Calculated properties

Rh2Ta (P2_1/m, No. 11) by GGA-PBEsol => cell volume per atom 14.8 Å³/atom
Ruddlesden-Popper MnO4Sr2, (100) biaxial strain, ε = -1.2% by HSE (remark: not the ground state) => cell volume per atom 12.5 Å³/atom; vs measured: unstrained MnO4Sr2 (I4/mmm): volume 12.80 Å³/atom (diffraction)
Cu5Ga (Cmmm, No. 65), (001) biaxial strain, ε = +1% by PET-OMat-S (machine-learned potential) => E_strained − E_unstrained 0.762 meV/atom, average in-plane stress (tensile positive) 0.966 GPa
Al5Mo (R-3c, No. 167) by HSE => calculated E_gap 0.00 eV
Br3ClSr4Te2 (Cm, No. 8) by r2SCAN+D3(BJ) => density ρ 4.275 g/cm³, ⟨d_NN⟩ 3.074 Å, a 18.97 Å, unit-cell parameter b 4.810 Å, c-axis lattice parameter 8.348 Å, ∠(a, c) of the conventional cell 116.0 deg
AlGa2PSb2 (P3m1, No. 156), (10-10) biaxial strain, ε = -2% by HISS (remark: doubtful) => calculated E_gap 0.33 eV
C3GeSi5Sn3 (Cm, No. 8), (001) biaxial strain, ε = -3% by GGA-PBEsol => E_strained − E_unstrained 24.53 meV/atom, average in-plane stress (tensile positive) -7.168 GPa
ScAlO3 (scandium aluminate) (P2_1/m, No. 11), (100) biaxial strain, ε = -1.5% by r²SCAN (remark: without LO-TO splitting) => highest Γ-point phonon frequency 823 1/cm
O3Sr (Aea2, No. 41) by r2SCAN+D4 => lowest ω_opt(Γ) (< 0 if imaginary) 63.44 1/cm, mean clamped-ion dielectric constant 2.869, direction-averaged n(0) 1.694
CaLi4P2 (R-3m, No. 166) by LDA (remark: doubtful: it includes the strain energy of another functional's geometry) => heat of formation -0.90 eV per atom
HfZrIr4Ga2 (Cmmm) by HSE => heat of formation -0.98 eV per atom
AlCdOSb (Cm, No. 8) by HISS => cell volume per atom 22.3 Å³/atom